{"formula": "tetragonal In5GaCa", "sg": "P4/mmm, #123", "xc": "DFT (r2SCAN)", "volumetric mass density [g/cm3]": 6.306, "mean NN distance [Å]": 3.017, "a-axis lattice constant [Å]": 4.812, "unit cell dimension c [Å]": 7.777, "average distance from the Ga site to its 8 nearest neighbors [Å]": 2.901}
{"formula": "BaZnGe", "sg": "P63/mmc", "xc": "DFT (r2SCAN)", "ρ0 × λ (∥ c) [10⁻¹⁶ Ω m²]": 136.6}
{"formula": "triclinic CdBeGeS3O", "sg": "P1, #1", "case": "under biaxial strain of +2% in the (010) plane", "xc": "hybrid DFT (HSE06)", "theoretical minimum direct band gap [eV]": 3.058}
{"formula": "MgCu2SiS4", "sg": "Pmn21", "expt.": "band gap = 3.2 eV (orthorhombic)", "xc": "hybrid DFT (HSE06)", "theoretical band gap Eg [eV]": 3.06}
{"formula": "chalcopyrite GaAgSe2", "expt.": "formation enthalpy = -239.4 kJ/mol, or -0.6203 eV/atom (298 K, EMF)", "xc": "r²SCAN+D3(BJ)-ATM", "formation energy per atom [eV/atom]": -0.53}
{"formula": "orthorhombic NbAsS", "sg": "Immm, #71", "case": "uniaxial [001] strain of +1.5%", "xc": "hybrid DFT (HSE06)", "theoretical band gap Eg [eV]": 0.00}
{"formula": "monoclinic Bi4InTl3Ba4", "sg": "Cm, #8", "xc": "hybrid DFT (HSE06)", "theoretical band gap Eg [eV]": 0.94}
{"formula": "orthorhombic Al3GaP3Sb", "sg": "Amm2, #38", "xc": "DFT (r2SCAN)", "volume per atom [A^3/atom]": 22.5}
{"formula": "wurtzite AlAs", "case": "uniaxial [0001] strain of -2.4%", "expt.": "unstrained AlAs (zincblende, F-43m): smallest direct gap = 2.95 eV (300 K)", "xc": "AM05", "theoretical minimum direct band gap [eV]": 1.384}
{"formula": "tetragonal AuCs5S2Se", "sg": "P4/mmm, #123", "xc": "r²SCAN+D4", "volume per atom [A^3/atom]": 52.0}
{"formula": "trigonal ZnSbAs", "sg": "P3m1, #156", "xc": "hybrid DFT (HSE06)", "lowest q = 0 optical phonon frequency ν_opt (minus sign if imaginary) [cm-1]": 84.94}
{"formula": "rhombohedral Ta4Ti", "sg": "R-3m, #166", "case": "under biaxial strain of -1.2% in the (0001) plane", "xc": "hybrid DFT (HSE06)", "D(E) averaged from about 0.2 eV below to about 0.2 eV above EF [states/eV per atom]": 1.064, "energy difference ΔE with respect to the unstrained lattice [meV/atom]": 6.017, "average of the two in-plane principal stresses (tension taken as positive) [GPa]": -4.379}
{"formula": "CsAuBr6", "sg": "R-3", "xc": "DFT (r2SCAN)", "remark": "without LO-TO splitting", "top zone-centre optical mode [cm-1]": 219}
{"formula": "tetragonal AcSBr", "sg": "P4/nmm, #129", "case": "uniaxial [001] strain of -1.2%", "xc": "DFT (PBEsol)", "remark": "without LO-TO splitting", "top zone-centre optical mode [cm-1]": 252}
{"formula": "rhombohedral ordered Ge0.3Si0.7", "sg": "R3m, #160", "xc": "MACE-MPA-0 (machine-learned potential)", "bulk elastic modulus [GPa]": 82}
{"formula": "orthorhombic ordered Ba0.25Ca0.75O", "sg": "Cmmm, #65", "xc": "DSH", "theoretical band gap Eg [eV]": 5.83}
{"formula": "ScNbO4", "sg": "Cmc21", "xc": "hybrid DFT (HSE06)", "remark": "without LO-TO splitting", "top zone-centre optical mode [cm-1]": 980}
{"formula": "tetragonal CdZnMg2O4", "sg": "I-4, #82", "xc": "DFT (PBEsol)", "volume per atom [A^3/atom]": 12.8}
{"formula": "tetragonal W3CrSb8", "sg": "P422, #89", "xc": "DFT (r2SCAN)", "remark": "not the ground state", "volume per atom [A^3/atom]": 21.2}
{"formula": "rhombohedral Al6Si5", "sg": "R-3c, #167", "xc": "MACE-MPA-0 (machine-learned potential)", "formation energy per atom [eV/atom]": 0.15}
{"formula": "wolframite-type VInO4", "sg": "P2/c, #13", "case": "under biaxial strain of +1.5% in the (100) plane", "expt.": "unstrained VInO4 (Cmcm): highest zone-centre phonon = 918 cm⁻¹ (Raman)", "xc": "DFT (PBEsol)", "remark": "without LO-TO splitting", "top zone-centre optical mode [cm-1]": 797}
{"formula": "V5Zn", "sg": "Cmmm", "xc": "SOGGA11", "volume per atom [A^3/atom]": 14.4}
{"formula": "PtTe", "sg": "R-3m", "case": "+1.6% biaxial strain in the (0001) plane, other dimensions held", "xc": "optB88-vdW", "D(E) averaged from about 0.2 eV below to about 0.2 eV above EF [states/eV per atom]": 0.534, "mean carrier speed at the Fermi energy [10⁵ m/s]": 6.753, "energy difference ΔE with respect to the unstrained lattice [meV/atom]": 7.367, "average of the two in-plane principal stresses (tension taken as positive) [GPa]": 2.791}
{"formula": "gamma′-GaNi3", "xc": "DFT (PBEsol)", "D(E) averaged from about 0.2 eV below to about 0.2 eV above EF [states/eV per atom]": 0.924, "mean carrier speed at the Fermi energy [10⁵ m/s]": 2.367, "electron spin polarization in an energy window around EF [%]": -39.95, "maximum atom-resolved spin moment [Bohr magnetons]": 0.272}